crystal & space group & system & measured & functional & remark & volume [Å³ per atom] \\
\hline
PtNiGe2Si2 & R-3m & - & - & HISS & - & 15 \\
Y2NBi & P4/nmm & - & - & AM05 & - & 23 \\
cubic perovskite NbBaO$_3$ & Pm-3m & - & volume = 13.18 Å³/atom (diffraction) & TM & - & 14 \\
GaCoFeV & F-43m & (001) plane strained biaxially by -0.8% & - & DFT-r2SCAN & - & 12 \\
ZnLa & Imma & - & ZnLa (Pm-3m): volume = 26.37 Å³/atom (diffraction) & optB88-vdW & - & 26 \\
ordered Sr$_{0.75}$Ca$_{0.25}$O & Cmmm & - & - & MACE-MPA-0+D3(BJ) (machine-learned potential) & - & 16 \\
SrNi2SiGe & Fmm2, no. 42 & - & - & DFT-r2SCAN & - & 17 \\
Al$_3$As$_2$Sb & P3m1 & (0001) plane strained biaxially by +1% & - & PBEsol+D3 & - & 25 \\
Cu$_2$TeI$_2$Br$_4$ & P-1 & - & - & HSE06+D3(BJ) & - & 29 \\
BaZrN2 & P4/nmm & - & - & optPBE-vdW & - & 19 \\
InAl$_2$Co$_6$Zr$_3$ & Immm & - & - & DFT-r2SCAN & - & 14 \\
Ge$_3$SSeSn$_3$Te$_4$ & Cm & - & - & DFT-PBEsol & - & 27 \\
Ir$_2$AsPO$_8$ & Imm2 & - & - & vdW-DF-cx & doubtful: the cell isn't fully relaxed & 10 \\
GeBi$_2$S$_2$Te$_2$ & R3m & - & - & r2SCAN+rVV10 & - & 28 \\
In3PTe2 & I4/mmm & - & - & TM & - & 26 \\
GaBN2 & P-4m2 & - & - & r2SCAN+D3(BJ) & - & 9 \\
ordered Sn$_{0.25}$Ge$_{0.75}$O & P1 & (001) plane strained biaxially by +2.25% & - & r2SCAN+rVV10 & - & 17 \\
CoMn$_2$Ge & F-43m & - & - & DFT-PBEsol & doubtful & 11 \\
As$_4$O$_7$ & P-1 & - & - & DFT (LDA) & - & 12 \\
Ge$_3$SeTe$_2$ & P3m1 & (0001) plane strained biaxially by -1.2% & - & PET-OMat-S (machine-learned potential) & - & 27 \\
W3SiGe5 & C2 & - & - & DFT-HSE06 & - & 15 \\
Zn$_3$Cd$_2$S$_2$Te$_3$ & R3m & (0001) plane strained biaxially by +2.4% & - & PET-OMat-S+D3(BJ) (machine-learned potential) & - & 28 \\
AuTa & Pm-3m & SL with (m, n) = (1, 1) & - & MACE-MPA-0 (machine-learned potential) & - & 18 \\
magnesium germanium nitride & R3m & ε_[0001] = -0.5%, uniaxial & - & r2SCAN50 & - & 11 \\